Task: estimate the r2SCANh result for Gd₅Si₃ (P6₃/mcm).
Answer: volume 26 Å³/atom
Experimentally, it has a volume of 25.19 Å³/atom (diffraction).

Task: estimate the r2SCAN result for Ni₃MgC (Pm-3m).
Answer: net magnetic moment 0.1 μB/atom

Q: What does r2SCAN+D3 give for ytterbium orthovanadate (YbVO₄) (I4₁/amd)?
A: The net magnetic moment is 0.2 μB/atom.

Q: What does QSGW with the vertex give for orthorhombic Sb2Se3 (Pnma) (on the r2SCAN+rVV10 structure)?
A: The calculated least direct gap is 1.55 eV.
When it is measured, the smallest direct gap is 1.17 eV (orthorhombic, 298 K).

Q: What does PBE give for Th₂Se₅ (Pbcn)?
A: The formation energy is -1.5 eV/atom.

Task: estimate the PBEsol result for rocksalt barium oxide.
Answer: volume 21 Å³/atom

Q: What does rVV10 give for rock-salt TaC (Fm-3m)?
A: The elastic constant C33 is 692 GPa, the elastic constant C44 is 167 GPa and the elastic constant C66 is 167 GPa.
Experiment gives it a C44 of 190 GPa (B1, single crystal, neutron data).

Task: estimate the PBE0 result for zinc aluminate spinel (Fd-3m) (remark: of the electrons alone, at long wavelengths).
Answer: refractive index 1.77 and birefringence 0.000
When ZnAl2O4 (Fd-3m) is measured, the refractive index is 1.805 (spinel, at 589 nm).

Q: What does HSE06+D3 give for FeBaF₄ (Cmc2₁)?
A: The calculated least direct gap is 4.01 eV.

Q: What does revTPSS give for RbScSe₂O₆ (P6₃mc)?
A: The formation energy is -1.7 eV/atom.

Q: What does AM05 give for tetragonal sodium thiophosphate (P-42₁c)?
A: The lattice constant a is 6.978 Å and the lattice constant c is 7.119 Å.
When it is measured, a = 6.954, c = 7.088 Å (298 K, powder XRD).

Task: estimate the r2SCAN result for Heusler GaFeCo₂.
Answer: spin moment of Co 1.32 μB and spin moment of Fe 2.95 μB

Task: estimate the G0W0 from r2SCAN, plus r2SCAN's shift by spin-orbit coupling result for In₄Ba₅Te₄S₇ (Imm2) (based on the r²SCAN-rVV10 crystal structure).
Answer: calculated band gap 2.5 eV
Experimentally, it has a band gap of 2.13 eV (optical absorption edge).

Q: What does r2SCAN+D4 give for gamma-silicon nitride?
A: The calculated least direct gap is 4.08 eV.
As measured, Si3N4 (Fd-3m) has a band gap of 5.05 eV.

Task: estimate the rev-vdW-DF2 result for Bi₁₂GeO₂₀ (I23).
Answer: lattice constant a 10.196 Å
When it is measured, a = 10.146 Å (cubic, 298 K).

Task: estimate the revPBE result for Ba2BiFeS5 (Pnma).
Answer: lattice constant a 12.402 Å, lattice constant b 8.973 Å and lattice constant c 9.246 Å
Experiment gives it a = 12.096, b = 8.893, c = 8.824 Å (orthorhombic Pnma, powder, 300 K, synchrotron XRPD Rietveld, on the paper's own axes).

Task: estimate the BEEF-vdW, with its ensemble's spread result for zinc-blende GaP (F-43m).
Answer: formation energy -0.4 eV/atom
Experimentally, it has a formation enthalpy of -103.2 kJ/mol (298 K, tin solution calorimetry).

Task: estimate the r2SCANh result for hexagonal vanadium disilicide.
Answer: lattice constant a 4.512 Å and lattice constant c 6.319 Å
In experiments on VSi2 (P6422), a = 4.57, c = 6.37 Å (experimental value quoted from Chu et al. 1996).

Task: estimate the r2SCANh result for Cs₅P₅Se₁₂ (P-4) (based on the r²SCAN-rVV10 crystal structure).
Answer: calculated band gap 2.2 eV
Experimentally, it has an optical gap of 2.17 eV (approximate, absorption edge).

Q: What does PBE+D3 give for ZnS2 (Pa-3)?
A: The formation energy is -0.5 eV/atom.

Q: What does B3LYP give for inverse Heusler CoFe₂Si (F-43m)?
A: The formation energy is -0.1 eV/atom.

Task: estimate the BLYP result for Lu₅Si₃ (P6₃/mcm).
Answer: formation energy -0.6 eV/atom

Task: estimate the r2SCAN+D3 result for BaNaP₃O₉ (P2₁2₁2₁).
Answer: calculated least direct gap 6.41 eV

Q: What does PBEsol give for BaTe₄O₉ (C2/c) (remark: of the electrons alone, at long wavelengths)?
A: The refractive index is 2.15 and the birefringence is 0.196.